DFT results

Formula, Symmetry, Case, experiment, Theory, Result
tetragonal YSc2InN4, "I-4m2, #119", "(100)-oriented surface, 4.6 Å thick", -, GGA-PBEsol, conduction band minimum below the vacuum level 2.65 eV
orthorhombic PdPtSiGe, "Pmc2_1, #26", -, -, GGA-PBEsol, enthalpy of formation -0.59 eV atom⁻¹
SrPbS2O8, Pmc21, -, -, HSE06@PBE, computed band-gap energy 5.81 eV
m-hafnium dioxide, -, "(001)-oriented surface, 7.8 Å thick", -, GGA-PBEsol, nearest-neighbor distance averaged over all atoms 1.980 angstrom; z_max − z_min of the slab's atomic positions 7.156 angstrom; smallest interatomic separation 1.960 angstrom
tetragonal Tl2AlInSe4, "I-42m, #121", "(100)-oriented surface, 8.0 Å thick", -, GGA-PBEsol, conduction band minimum below the vacuum level 4.83 eV
rhombohedral RuPdSi4, "R-3m, #166", "(11-20)-oriented surface, 6.1 Å thick", -, PET-OMat-S (machine-learned potential), specific surface energy 1.14 J/m²
CrSi2, P6422, "(0001) surface, 10.5 Å film", -, HSE, conduction band minimum below the vacuum level 3.78 eV
hexagonal scandium monotelluride, "P6_3/mmc, #194", "substitutional Zr impurity at the Sc site, 25% Zr substitution", -, r²SCAN, DOS within ~0.4 eV of E_F 0.691 states/eV per atom
orthorhombic TiPdAlAs, "Pmn2_1, #31", -, -, PET-OMat-S (machine-learned potential), enthalpy of formation -0.51 eV atom⁻¹
monoclinic Hf2TaNbC4, "C2/m, #12", -, -, r²SCAN, computed band-gap energy 0.00 eV
AlInO3, R3c, "(11-20) surface, 5.2 Å film", -, r²SCAN, nearest-neighbor distance averaged over all atoms 1.907 angstrom; z_max − z_min of the slab's atomic positions 4.322 angstrom; smallest interatomic separation 1.827 angstrom
trigonal TaSiC2, "P3m1, #156", -, -, GGA-PBE, enthalpy of formation 0.09 eV atom⁻¹
monoclinic Ga5P4As, "Cm, #8", "(010)-oriented surface, 7.9 Å thick", -, MACE-MPA-0+D3(BJ) (machine-learned potential), specific surface energy 0.95 J/m²
CdZn2Te3, P3m1, "In substituting for Zn (site 1 of 2), 1 in 8", -, r²SCAN, lattice parameter a 4.474 angstrom; c-axis lattice parameter 11.00 angstrom; mean dopant–neighbour distance over the 4 closest atoms 2.926 angstrom; ΔV_atom/V_atom 3.383 %
C16 Zr2Ni, -, "(101)-oriented surface, 4.0 Å thick", -, r²SCAN, specific surface energy 1.81 J/m²
GaSe, P-6m2, "sheet, 3 layers", "bulk GaSe (2H epsilon layered hexagonal, P-6m2): smallest direct gap = 2.02 eV (300 K, optical absorption)", PBEsol+D3(BJ), computed min. direct gap 1.168 eV
CuPt-ordered GaInAs2, R3m, "(11-20) surface, 6.2 Å film", "bulk Ga0.5In0.5As (alloy, F-43m): band gap = 0.75 eV", optB88-vdW, computed band-gap energy 0.41 eV
orthorhombic Mg2ZnO3, "Immm, #71", "(001)-oriented surface, 13.6 Å thick", -, LDA, IP 4.57 eV
rhombohedral Cd2SSe, "R3m, #160", "(11-20)-oriented surface, 6.4 Å thick", -, GGA-PBE, specific surface energy 0.32 J/m²
rhombohedral KTiSe2, "R3m, #160", "(11-20)-oriented surface, 5.6 Å thick", -, GGA-PBEsol, nearest-neighbor distance averaged over all atoms 2.660 angstrom; z_max − z_min of the slab's atomic positions 4.930 angstrom; smallest interatomic separation 2.440 angstrom
monoclinic Zr2Se3S, "Cm, #8", -, -, r²SCAN, computed band-gap energy 0.47 eV
orthorhombic TiPdSi2, "Pmc2_1, #26", "neutral vacant Ti site, 32-atom cell, chemical potentials of the pure elements", -, MACE-MPA-0 (machine-learned potential), defect formation enthalpy ΔH_f 1.85 eV
tetragonal Zr3Ag, "P4/mmm, #123", "substitutional Sc impurity at the Zr site (site 1 of 2), 16.7% Sc-doped, under -1% (001) epitaxial strain", -, r²SCAN, DOS within ~0.4 eV of E_F 1.269 states/eV per atom
GeC3Si12, Pm, -, -, GGA-PBEsol, average distance from Ge to its 4 nearest neighbors 2.329 angstrom; average distance from C to its 4 nearest neighbors 2.040 angstrom
rhombohedral CdZnSe2, "R3m, #160", "(11-20)-oriented surface, 10.3 Å thick", -, r²SCAN, conduction band minimum below the vacuum level 4.03 eV
cubic tantalum monoboride, "Fm-3m, #225", "(001)-oriented surface, 9.2 Å thick", TaB (Cmcm): work function = 2.89 eV, GGA-PBE, electron work function 4.79 eV
trigonal HfSTe, "P3m1, #156", "atomically thin sheet, 4-layer stack", -, LDA, DOS within ~0.2 eV of E_F 0.238 states/eV per atom
tetragonal K5Sr2Bi3, "I4/mmm, #139", "(100)-oriented surface, 8.6 Å thick", -, GGA-PBEsol, nearest-neighbor distance averaged over all atoms 3.480 angstrom; z_max − z_min of the slab's atomic positions 6.632 angstrom; smallest interatomic separation 3.335 angstrom
monoclinic BiSbTe3, "P2/m, #10", "atomically thin sheet, 3-layer stack", -, PBE+D3, conduction band minimum below the vacuum level 4.39 eV
trigonal TaNbAsP, "P3m1, #156", "(11-20)-oriented surface, 10.1 Å thick", -, GGA-PBE, electron work function 4.12 eV
monoclinic Li2ScBiS4, "C2/m, #12", "(010)-oriented surface, 9.5 Å thick", -, SCAN, conduction band minimum below the vacuum level 3.98 eV
titania-B, -, "(100)-oriented surface, 11.7 Å thick", TiO2 (phase not stated): electron affinity = 3.9 eV, SCAN, conduction band minimum below the vacuum level 4.64 eV